Computed values

Calculations on Pt3Mo (Pm-3m) with r²SCAN yield a density of states N(E) averaged over approximately EF ± 0.2 eV of 0.706 states/eV per atom, an average band velocity magnitude at EF of 3.743 10⁵ m/s, a spin polarization near the Fermi level of 68.93 % and a largest atomic spin magnetic moment of 1.678 μB.
With HSE06, we obtain for wurtzite InSb (P63mc) a calculated Eg of 0.3 eV. Experimentally, InSb (cubic, F-43m) has a band gap of 0.18 eV (300 K).
With SevenNet-l3i5 (machine-learned potential), we obtain for Ca4SiGe3 (Cm) a cell volume per atom of 25 Å^3/atom.
With LDA, we obtain for Zr2CrAg (P4/mmm) an enthalpy of formation of 0.0 eV/atom.
With PBEsol, we obtain for Ni2CuSrF8 (Cmmm) an enthalpy of formation of -2.1 eV/atom.
Calculations on CV2 (P-3m1) (under biaxial strain of -1% in the (11-20) plane) with HSE06 yield a cell volume per atom of 10 Å^3/atom. In experiments on unstrained CV2 (Pbcn), the volume is 10.99 Å³/atom (diffraction).
With LAK, we obtain for Al3Pt4La2Si (P-4m2) a density of states N(E) averaged over approximately EF ± 0.2 eV of 0.516 states/eV per atom.
With HSE06, we obtain for PbGe5Se8 (C2/m) a calculated Eg of 0.0 eV.